DFT results

| Formula | Space group | System | expt. | Functional | Remark | Result |
|---|---|---|---|---|---|---|
| CsTlI3 | Pm-3m | - | - | DFT (PBEsol) | - | atomic volume 47 Å³/atom |
| Li2AgP | P63/mmc | - | - | r2SCAN meta-GGA | - | a 4.331 Å; unit-cell parameter c 7.610 Å; crystal density 4.103 g/cm^3; average nearest-neighbor distance ⟨d_NN⟩ 2.516 Å; shortest center-to-vertex distance in the Ag coordination polyhedron 2.500 Å; longest Ag–neighbour distance in the first coordination sphere 2.806 Å |
| Si5C3Ge2 | R3m | +3.38% shear strain between [0001] and [1-100] | - | DFT (PBEsol) | - | average DOS within approximately ±0.2 eV of the Fermi level 0.230 states/eV per atom; strain energy 1.035 meV per atom; shear stress 0.726 GPa |
| Hf4Sn2SiGeO16 | P-4m2 | +1.6% uniaxial strain along [110] | - | r2SCAN meta-GGA | - | mean ε_trans -0.635 % |
| MgVAsO6 | Cm | at 1.5 GPa | - | r2SCAN meta-GGA | - | a 9.073 Å; cell length b 3.513 Å; unit-cell parameter c 6.552 Å; crystal density 4.191 g/cm^3; average nearest-neighbor distance ⟨d_NN⟩ 1.750 Å; shortest center-to-vertex distance in the As coordination polyhedron 1.684 Å |
| MnCo2Ge | Fm-3m | - | ordered moment = 3.25 μB (for Mn, XMCD) | r2SCAN meta-GGA | - | average DOS within approximately ±0.2 eV of the Fermi level 0.313 states/eV per atom; Fermi-surface average of v_F 5.553 10⁵ m/s; degree of spin polarisation around E_F 78.02 %; highest spin moment of any atom 3.255 μB |
| AlBN2 | P3m1 | - | - | DFT (PBEsol) | - | atomic volume 8 Å³/atom |
| ordered Sn0.25Ge0.125Si0.625 | Pm | +4.5% biaxial strain in the (100) plane | - | r2SCAN meta-GGA | - | longest Si–neighbour distance in the first coordination sphere 2.652 Å; strain perpendicular to the (100) plane -1.894 % |
| zircon gadolinium orthovanadate | - | -2% biaxial strain in the (001) plane | - | DFT (PBE) | - | magnetic moment 1.2 μB/atom |
| brunogeierite (GeFe2O4) | - | +2.4% biaxial strain in the (110) plane | unstrained GeFe2O4 (Fd-3m): volume = 10.63 Å³/atom (diffraction) | MACE-MPA-0 (machine-learned potential) | - | atomic volume 12 Å³/atom |
| Ba2NbSnO6 | P4/mmm | - | - | DFT (PBE) | doubtful | average DOS within approximately ±0.2 eV of the Fermi level 0.193 states/eV per atom |
| Sr3HfTiO7 | I4mm | -2% biaxial strain in the (110) plane | - | r2SCAN meta-GGA | - | electron band mass 0.71 m₀ |
| CoNiGeSi | P2_1 | -2% biaxial strain in the (001) plane | - | DFT (PBE) | - | longest Ge–neighbour distance in the first coordination sphere 2.877 Å; strain perpendicular to the (001) plane 2.459 % |
| titanium(IV) oxide-II | Pbcn | +3% biaxial strain in the (010) plane | TiO2 (Pbcn): a = 4.531, b = 5.501, c = 4.906 Å (powder, on the paper's own axes); unstrained TiO2 (srilankite, Pbcn): density = 4.37 g/cm³ | DFT (PBE) | - | a 4.720 Å; cell length b 5.418 Å; unit-cell parameter c 5.079 Å; crystal density 4.084 g/cm^3; average nearest-neighbor distance ⟨d_NN⟩ 1.909 Å; shortest center-to-vertex distance in the O coordination polyhedron 1.909 Å |
| ordered Ge0.25Si0.75O2 | C2/m | - | - | DFT (PBEsol) | - | lowest optical phonon frequency at Γ (imaginary shown as negative) 199.4 cm-1; average high-frequency dielectric constant 3.697; static refractive index n(0) averaged over directions 1.923 |
| Ca3O2Se | P-3m1 | - | - | LDA (VWN) | - | harmonic mean of the directional hole effective masses 0.523 m₀ |
| GeCuPF | P4/mmm | - | - | r2SCAN meta-GGA | - | average DOS within approximately ±0.2 eV of the Fermi level 0.143 states/eV per atom |
| ordered ZnS0.5Se0.5 | R3m | at 3 GPa | - | DFT (PBE) | - | crystal density 4.796 g/cm^3; average nearest-neighbor distance ⟨d_NN⟩ 2.356 Å; minimum nearest-neighbour distance for Zn 2.323 Å |
| TiCu | P-6m2 | at 3 GPa | - | DFT-LDA | - | calculated energy band gap 0.0 eV |
| PbC3 | P-4m2 | on the lattice of GeC3 | - | rev-vdW-DF2 | - | average DOS within approximately ±0.2 eV of the Fermi level 0.025 states/eV per atom; Voigt–Reuss–Hill shear modulus 137.1 GPa; Young's modulus E in the Hill approximation 372.2 GPa; C11 633.7 GPa; C12 250.5 GPa; C13 375.4 GPa |
| α-VSO5 | P4/n | spins alternating (100) planes | - | DFT (PBE) | - | magnetic moment 0.0 μB/atom |
| KTl2AsO4 | I-42m | - | - | PBE+D3(BJ) | doubtful: it includes the strain energy of another functional's geometry | E_form -1.2 eV per atom |
| HfZrTiN3 | P3m1 | +2.4% biaxial strain in the (0001) plane, other dimensions held | - | r2SCAN meta-GGA | - | average nearest-neighbor distance ⟨d_NN⟩ 2.235 Å; shortest center-to-vertex distance in the N coordination polyhedron 2.191 Å; longest N–neighbour distance in the first coordination sphere 2.352 Å |
| ZrSnO4 | Pnc2 | on the lattice of TiSnO4 | - | r2SCAN meta-GGA | - | harmonic mean of the directional hole effective masses 2.134 m₀ |